Compound	Space group	Case	Functional	Remark	Result	experiment
MoTi₅N₆	P4/mmm	-	r²SCAN	-	volume 10 Å³ per atom	-
ilmenite-type magnesium metagermanate	-	uniaxial [0001] strain of -1%	mBEEF	doubtful: the differences between the cells may be largely numerical noise or rounding	energy relative to the unstrained cell 0.807 meV/atom; uniaxial stress, positive in tension -1.649 GPa	-
LaLuTa₂O₈	C2	-	PBEsol	-	volume 13 Å³ per atom	-
Y₂BiSbSe₆	Pm	lattice parameters set to Y₂BiSbS₆ values	DD-RSH-CAM+SOC	-	calculated smallest direct gap 0.893 eV	-
Pt₅AgP	P4/mmm	-	HSE06	-	density of states within about 0.2 eV of the Fermi level 0.507 states/eV per atom	-
MoPt₂	Immm	-1.5% axial strain along [100] at fixed cross-section	PET-OMat-S (machine-learned potential)	-	lowest optical phonon at the zone centre (negative if imaginary) 102.7 cm⁻¹	-
ilmenite-type magnesium metatitanate	-	uniaxial [11̄00] strain of -1.2%	HSE06	-	volume 10 Å³ per atom	unstrained MgTiO3 (R-3): volume = 10.25 Å³/atom (diffraction)
BaAu₂GaGe	I4̄m2	-	MS-PBEl	-	formation energy -0.6 eV per atom	-